Simulation summary

MnRhIn2 (Fm-3m) (at 3 GPa) was studied in DFT (PBE), where its density of states within about 0.2 eV of the Fermi level equals 0.771 states/eV per atom, its mean Fermi velocity equals 3.731 10⁵ m/s, its spin polarisation near the Fermi level equals -44.82 % and its largest spin moment on one atom equals 3.523 μB.
TiNbSe3Te (P3m1, trigonal) (+1.5% biaxial strain in the (0001) plane, other dimensions held) was studied in rev-vdW-DF2, where its density of states within about 0.2 eV of the Fermi level equals 0.950 states/eV per atom, its energy relative to the unstrained cell equals 4.714 meV/atom and its mean in-plane stress, positive in tension equals 2.279 GPa.
CSiO4 (Cmmm, orthorhombic) was studied in DFT (PBE), where its density equals 3.488 g/cm³, its mean distance to the nearest neighbour equals 1.619 Å, its lattice constant a equals 6.238 Å, its lattice constant b equals 6.636 Å, its lattice constant c equals 2.394 Å and its mean distance from the C site to its 6 nearest neighbours equals 1.766 Å.
Sn2HfSiO8 (Pmmm, orthorhombic) was studied in DFT (r2SCAN), where its lattice constant a equals 3.084 Å, its lattice constant b equals 6.564 Å, its lattice constant c equals 6.643 Å, its density equals 7.062 g/cm³ and its mean distance to the nearest neighbour equals 1.953 Å.
Mo4W (Fmmm, orthorhombic) (+1% biaxial strain in the (001) plane) was studied in DFT (PBE), where its density of states within about 0.2 eV of the Fermi level equals 0.606 states/eV per atom, its energy relative to the unstrained cell equals 4.089 meV/atom and its mean in-plane stress, positive in tension equals 4.333 GPa.
Sr4P3 (I-43d, cubic) was studied in DFT (PBEsol) (remark: doubtful: it includes the strain energy of another functional's geometry), where its energy of formation equals -1.03 eV/atom.
FeNi3 (I4/mmm, tetragonal) (+0.75% uniaxial strain along [110]) was studied in DFT (PBE), where its density of states within about 0.2 eV of the Fermi level equals 1.018 states/eV per atom, its mean Fermi velocity equals 2.370 10⁵ m/s, its spin polarisation near the Fermi level equals -68.55 %, its largest spin moment on one atom equals 2.830 μB, its energy relative to the unstrained cell equals 0.438 meV/atom and its uniaxial stress, positive in tension equals 1.822 GPa. As measured, unstrained Fe0.25Ni0.75 (Pm-3m) has an ordered moment of 3.1 μB (single crystal, for Fe, 300 K, atomically ordered, neutron scattering).
AuPd3Ag3Sb (Pmmm, orthorhombic) was studied in DFT (PBEsol), where its volume equals 16.3 Å³/atom.
Within GFN1-xTB (tight binding), 2H-SiC (P63mc) (started as wurtzite) is found to have an energy relative to the P63mc (form 1) structure of 19.63 meV/atom.
Within DFT (PBE), Sc3Al2GaN6 (R3) is found to have a volume of 12.8 Å³/atom.
GeSi3O8 (Pmmm, orthorhombic) (+2.4% biaxial strain in the (001) plane, other dimensions held) was studied in GLLB-SC, where its hole mass (harmonic mean over directions) equals 1.389 m_e.
TaTe2 (R3m, rhombohedral) was studied in r2SCAN+rVV10, where its theoretical band gap equals 0.00 eV. In experiments on TaTe2 (C2/m), the band gap is 0 eV (metallic, no gap).
Within DFT (PBEsol), fluorite-type SnO2 is found to have an energy relative to the P63/mmc structure of -311.8 meV/atom.
Within PBE+D3(BJ), MoW2TaS8 (P3m1, trigonal) is found to have an energy of formation of -1.01 eV/atom.
AlGaB2N4 (P3m1, trigonal) was studied in DFT (PBEsol), where its hole mass (harmonic mean over directions) equals 1.097 m_e.
VTaO5 (I4mm, tetragonal) was studied in DFT (PBE), where its volume equals 17.4 Å³/atom. Experiment gives VTaO5 (Pnma) a volume of 16.19 Å³/atom (diffraction).